First-principles data

- adatom on Ir(111), reaction Ir* + Hhfac(g) → Ir(hfac)* + 0.5 H2(g) at the added Ir atom (originally bonded to 3 Ir), 1.59 nm² supercell: rev-vdW-DF2//r2SCAN+rVV10 (remark: not checked against measurements; its electronic state is in doubt) reaction energy of the ligand's uptake -1.72 eV
- AlTi3C (Pm-3m), geometry optimized at the r²SCAN level: PBEsol (remark: the lattice has imaginary phonons at 295 K in one or more functionals) mean Fermi velocity 3.07 ×10⁵ m/s
- ZrO(OH)2⁻(g) → Zr(OH)2(g) + O⁻(g): ωB97M-V//ωB97X-D3(BJ) (remark: not checked against measurements; a ground state's spin is unsure) dissociation energy at 0 K 7.05 eV
- reaction Ti(CH3)2(Cp)* → Ti(CH3)(Cp)* + CH3* on Al-terminated Al3Ti(110): r2SCAN+rVV10//rev-vdW-DF2 (remark: this method puts whole depositions too far uphill; may include the slab's own magnetism) reaction energy (each species adsorbed separately) 0.11 eV
- amorphous hydrogenated silicon carbonitride (a-SiCN:H) containing 39 at.% hydrogen (Si36N22C28H54 model), reaction Si-C + CH3OH → Si-OCH3 + H-C of one molecule with one Si-C bond, cleavage product of one typical scissile bond (1.9 Å), from attack at Si bearing 1 N and 3 C, leaving-group C attached to 1 H and 3 Si at 104°, 110° and 121° to the original bond: r2SCAN+rVV10 (remark: the glass is a bond-switching model) distance from the attacked Si to the leaving C 2.70 Å, distance from the attacked Si to the molecule's O 1.69 Å, distance from the molecule's O to the transferred H 2.55 Å, distance from the leaving C to the transferred H 1.11 Å
- β-Si3N4, complex of B substituting for Si and Ge substituting for Si (B_Si–Ge_Si), charge -1, atom: N with 1 B at 1.58 Å, 1 Si at 1.71 Å and 1 Ge at 1.81 Å, 1.6 Å from the defect: HSE06 ΔSCF on r2SCAN geometries (remark: such values missed their lab check) core-level N 1s binding-energy shift (relative to the same site in the perfect crystal) -0.93 eV, core-level N 1s binding-energy shift (relative to the mean over N's sites in the perfect crystal) -1.23 eV
- the reaction cyclo[C(C(C)(CH2))CCHC(CH3)(O)CHCH]* → cyclo[C(C(C)(CH2))CCC(CH3)(O)CHCH]* + H* on Ru(10-11): RPBE//rev-vdW-DF2 activation barrier from the adsorbed reactant 0.62 eV
- AuCd-type PtMo: RPBE lattice constant a 4.5207 Å, lattice constant b 2.7635 Å, lattice constant c 4.9937 Å; vs measured: a = 4.475, b = 2.729, c = 4.914 Å (on the paper's own axes)
- Si DB with Si_2O backbonding near the Al2O3/Si(001) interface, 0.6 Å into the Si from interface 2, the lower (001) face of Si against Al2O3, total charge 0, reaction: Si-H → bare Si + H in a nearby bond: HSE06 (remark: one path at one site in one model; this method missed its lab check) forward barrier 2.71 eV, reverse barrier 0.62 eV, reaction energy (final less initial state) 2.08 eV
- amorphous-phase InGaZnO4, O atom (bonded to 1 In, 1 Ga and 1 Zn; 2.93 Å from the defect) at interstitial H (charge -1; as a hydroxyl; nearest metals Zn at 2.6 Å, Zn at 2.7 Å, In at 2.7 Å, Ga at 3.1 Å and Ga at 3.3 Å): HSE06 on r2SCAN geometries (remark: such values missed their lab check; a learned potential made the glass; metals trap two of the electrons, and in HSE06 such forms are almost never as stable as charge +1; includes a lasting rearrangement of the glass) quadrupole coupling C_Q of ¹⁷O 4.58 MHz
- a-InZnO (In:Zn = 1:2), Zn atom (neighbours O at 1.90, 1.90, 2.00 and 2.05 Å; nearest metal Zn at 2.54 Å; 3.83 Å from the defect) at interstitial H (charge 0; as H on metal; nearest metals Zn at 2.2 Å, In at 2.5 Å, In at 2.6 Å, In at 2.9 Å and Zn at 3.0 Å): r2SCAN (remark: a learned potential made the glass; the structure isn't a minimum in HSE06; the isotropic part lacks core polarization; this form is never the stable one in HSE06) isotropic ⁶⁷Zn hyperfine coupling 7.2 MHz, principal ⁶⁷Zn hyperfine value (smallest in size) 6.1 MHz, principal ⁶⁷Zn hyperfine value (middle in size) 6.4 MHz, principal ⁶⁷Zn hyperfine value (largest in size) 9.0 MHz
- baddeleyite-type HfO2, complex of S substituting for O and Sr substituting for Hf (S_O–Sr_Hf), charge state +4, 3-fold coordinated O site, C1 symmetry: HSE06 at r2SCAN's lattice mean distance from S to 3 O neighbours (for the defect's S) 1.539 Å
- α-cristobalite SiO2(101) with 4.9 single Si-OH groups per nm², reaction O-H* + Hf(MeCp)2Me(OMe) → O-Hf(MeCp)2Me* + MeOH (first ligand exchange), 1.63 nm² supercell: rev-vdW-DF2//r2SCAN+rVV10 (remark: not checked against measurements) adsorption energy before reaction (negative if bound) -0.98 eV, reaction energy (from the separated reactants to the separated products) -0.57 eV, reaction energy (from the separated reactants to the separated products, at the best site found) -0.70 eV, reaction energy (from the separated reactants to the adsorbed products, before desorption) -1.26 eV, desorption energy of the gaseous product 0.69 eV
- rock-salt MgO, P substituting for O (P_O), charge 0, spin 1/2, about D3d symmetry, nucleus: P with 6 Mg at 2.31 Å, part of the defect and with the most spin: HSE06 (remark: the isotropic part lacks core polarization) isotropic ³¹P hyperfine coupling a 3.60 MHz, axial ³¹P hyperfine coupling b (A∥ = a + 2b) 255 MHz
- amorphous In-Ga-Zn oxide (In:Ga:Zn = 1:4:1), O atom (bonded to 2 In and 2 Ga; 3.68 Å from the defect) at an O vacancy holding one H (charge -1; as H on metal; the missing O was bonded to 1 In and 2 Ga; nearest metals Ga at 1.4 Å, In at 1.9 Å, Ga at 2.1 Å, In at 3.4 Å and Ga at 3.5 Å): r2SCAN (remark: such values missed their lab check; a learned potential made the glass; metals trap two of the electrons, and in HSE06 such forms are almost never as stable as charge +1) quadrupole coupling C_Q of ¹⁷O 2.82 MHz, field-gradient asymmetry η 0.39
- the reactant complex of the gas-phase silylation MoCl4 + SiH2Cl2 → Mo(SiHCl2)Cl3 + HCl, triplet: ωB97X-D3(BJ) Mo-Cl distance (bond that the reaction breaks) 2.25 Å, Mo-Cl Mayer bond order (bond that the reaction breaks) 1.02, H-Si distance (bond that the reaction breaks) 1.47 Å, H-Si Mayer bond order (bond that the reaction breaks) 0.95, Mo-Si distance (bond that the reaction forms) 3.74 Å, Mo-Si Mayer bond order (bond that the reaction forms) 0.00
- gaseous AlMe(NEtMe), name: (ethylmethylamido)(methyl)aluminium: CCSD(T)//ωB97X-D3(BJ) (remark: not checked against measurements) vertical ionization energy 7.08 eV, adiabatic ionization energy 5.93 eV, vertical electron affinity 0.74 eV, adiabatic electron affinity 1.08 eV, anion vertical detachment energy 1.32 eV
- cassiterite (SnO2), complex of Al substituting for Sn and a vacant O site (Al_Sn–Vac_O), charge +2, spin 1/2, about Cs symmetry, nucleus: Sn with 6 O at 2.02 to 2.26 Å, 2.26 Å from the atom with the most spin: PBEsol on HSE06 geometries (remark: the isotropic part lacks core polarization) isotropic ¹¹⁹Sn hyperfine coupling a 104 MHz, axial ¹¹⁹Sn hyperfine coupling b (A∥ = a + 2b) 3.28 MHz
- 4H-SiC, O interstitial defect (O_i), 4H polytype, charge -2, atom: O with 4 Si at 1.77 to 1.79 Å and 2 C at 2.31 Å, part of the defect: HSE06 ΔSCF on r2SCAN geometries (remark: such values missed their lab check) core-level O 1s binding-energy shift (relative to O on C's site at charge +2) -4.64 eV
- the gas-phase dissociative ionization e⁻ + MoBr2 → MoBr + Br⁺ + 2 e⁻: B2GP-PLYP-D3(BJ)//ωB97X-D3(BJ) (remark: not checked against measurements) thermochemical threshold energy at 0 K 15.03 eV
- overlayer of NH on Al-terminated NiAl(100), supercell area of 1.0 nm²: RPBE//rev-vdW-DF2 (remark: not checked against measurements; the surface itself rearranges; lies above a mixture of thinner and denser layers in rev-vdW-DF2) mean formation energy per adsorbate (4.0 per nm², against NH3(g) and H2(g)) -0.80 eV
- aqueous [Ce(C6H4O2)(H2O)6]⁺, dodecahedral, doublet, ligand bound by 2 phenolic O; ligand, in any protonation state: catecholate: B3LYP-D4/C-PCM with 12 explicit outer waters mean bond length from Ce to the ligand's phenolic O 2.422 Å, mean bond length from Ce to water 2.631 Å, number of hydrogen bonds donated to the outer waters 12, number of hydrogen bonds accepted from the outer waters 8
- N adatom on clean Rh(111), surface concentration 1.01E14 cm-2: r2SCAN+rVV10 net Bader charge on the adsorbate -0.72 e, work function change on adsorption 0.08 eV, magnitude of the adsorbate's Hirshfeld spin moment 0.00 μB
- initially bare GaN(10-10), after adsorbing 1.0 HCl per nm², reaction HCl(g) → HCl(surface, split or whole), 0.99 nm² cell: r2SCAN+rVV10 (remark: not checked against measurements) mean reaction energy (from zero up to this coverage) -3.15 eV
- amorphous In-Ga-Zn oxide (In:Ga:Zn = 1:1:4), Ga atom (bonded to 4 O at 1.80 to 1.89 Å), defect-free, quenched sample 3: r2SCAN with semicore states (remark: such values missed their lab check; a learned potential made the glass) quadrupole coupling C_Q of ⁷¹Ga 11.4 MHz
- Pd2LaSi2 (I4/mmm), geometry optimized at the r²SCAN level: r2SCAN + Boltzmann transport with a constant relaxation time (remark: this method missed its lab check on Hall coefficients for a constant mean free path) ordinary weak-field Hall coefficient at 295 K (negative if electron-like) (field along a) 1.46 ×10⁻¹⁰ m³/C, ordinary weak-field Hall coefficient at 295 K (negative if electron-like) (field along c) -2.28 ×10⁻¹⁰ m³/C, ordinary weak-field Hall coefficient at 295 K (negative if electron-like) (averaged over directions) 0.213 ×10⁻¹⁰ m³/C
- gaseous Ga(iPr)3, name: triisopropylgallium: ωB97X-D3(BJ) zero-point energy 7.632 eV
- fluorinated (111) surface of bixbyite In2O3 with 3.4 bridging F atoms per nm², following adsorption of 2.3 HF per nm², removal of one surface atom as H2O(g), 1.78 nm² supercell: RPBE//r2SCAN+rVV10 (remark: not checked against measurements; a rebuilt layer, which a real surface needn't reach; an upper bound) removal energy (at the easiest site found, with any ligands taken from the surface) 0.62 eV
- antiparallel bilayer of CdI2-type CaCl2 on InSe in AbbA CbA stacking, stacking listed bottom to top, anions in uppercase, layers strained to a common in-plane lattice constant: optB86b-vdW (remark: not checked against measurements) electrostatic potential step (vacuum above minus below) 130.0 mV, interlayer shear mode of rigid layers 17.5 cm-1, interlayer breathing mode of rigid layers 31.6 cm-1
- the gas-phase dissociative electron attachment e⁻ + SiF2(SMe) → SiF(SMe) + F⁻: PBE0-D3(BJ)//ωB97X-D3(BJ) (remark: not checked against measurements) thermochemical threshold energy at 0 K 1.40 eV
- diamond cubic Si, B interstitial defect (B_i), most favourable atomic arrangement for each defect charge: HSE06 relaxation volume (charge -1, Fermi level at the valence band top) 1.1 Å³, relaxation volume (charge -1, Fermi level at the conduction band bottom) 3.9 Å³, slope of the formation energy with tensile biaxial strain in the (001) plane (charge -1, Fermi level at the valence band top, minimum over orientations) -43 meV/%, slope of the formation energy with tensile biaxial strain in the (001) plane (charge -1, Fermi level at the valence band top, maximum over orientations) 9 meV/%, slope of the formation energy with tensile strain under uniaxial stress along [110] (charge -1, Fermi level at the valence band top, minimum over orientations) -111 meV/%, slope of the formation energy with tensile strain under uniaxial stress along [110] (charge -1, Fermi level at the valence band top, maximum over orientations) 74 meV/%
- α-Al2O3, P substituting for Al (P_Al), charge -3, spin 1/2, about C1 symmetry, nucleus: O with 4 Al at 1.79 to 2.02 Å, 2.78 Å from the atom with the most spin: DD-PBE0 on HSE06 geometries (remark: this charge is never the stable one) isotropic ¹⁷O hyperfine coupling a -25.4 MHz, axial ¹⁷O hyperfine coupling b (A∥ = a + 2b) -4.92 MHz, quadrupole coupling eQVzz/h of ¹⁷O 2.65 MHz, net spin on the atom (in its Voronoi cell) 0.035 electrons